1. scandium gallium aluminum nitride ScGa2Al3N6 (C2/m, #12), (010) slab, 8.9 Å film: PBE0 electron affinity (EA) 3.93 eV
2. chalcopyrite copper indium diselenide (I-42d, #122), (110) slab, 6.1 Å film: DFT (PBEsol) electron affinity (EA) 4.54 eV [measured: CuInSe2 (I-42d): electron affinity 4.58 eV]
3. Sb2S3 (Pnma), sheet, 2 layers: r2SCAN meta-GGA electron affinity (EA) 4.07 eV
4. sodium scandium zinc nitride NaScZn4N4 (P2/m, #10), (100) slab, 11.5 Å film: PBE0 electron affinity (EA) 1.76 eV
5. Sn2Pt2S3Se5 (Pm, #6), sheet, 1 layer: r2SCAN+rVV10 (remark: doubtful) electron affinity (EA) 4.66 eV
6. CdBrI (P3m1, #156), sheet, 1 layer: r2SCAN+rVV10 (remark: doubtful) electron affinity (EA) 3.76 eV
7. B1 potassium fluoride, (001) slab, 15.9 Å film: HSE06@PBE electron affinity (EA) 0.64 eV
8. Al4Te2SeS, sheet: PBE0@PBE electron affinity (EA) 3.36 eV
9. Ge5SiAsP5 (Cm), sheet, 2 layers: PBE+D3(BJ) (remark: doubtful) electron affinity (EA) 4.30 eV
10. epsilon-indium monoselenide (P-6m2, #187), sheet, 2 layers: PBE+D3(BJ) electron affinity (EA) 4.60 eV [measured: InSe (layered, R3m): electron affinity 4.45 eV (few layers)]
11. GeSiO4 (C2221, #20), (110) slab, 5.1 Å film: DFT-LDA electron affinity (EA) 4.68 eV
12. CdI2-type platinum diselenide, sheet, 1 layer: optB88-vdW electron affinity (EA) 4.61 eV
13. SnSiO4 (P21212), (010) surface, 4.9 Å film: PBE0@PBE electron affinity (EA) 4.18 eV
14. SiGe (Pmm2), (010) surface, 21.8 Å film, hydrogen-capped: DFT (PBE) electron affinity (EA) 3.69 eV
15. TiSiC2 (P63mc, #186), (10-10) slab, 8.4 Å film: DFT (PBE) electron affinity (EA) 4.29 eV
16. Ga3PAs2 (Pmn21), (100) surface, 5.9 Å film: PBEsol+D3(BJ) electron affinity (EA) 4.84 eV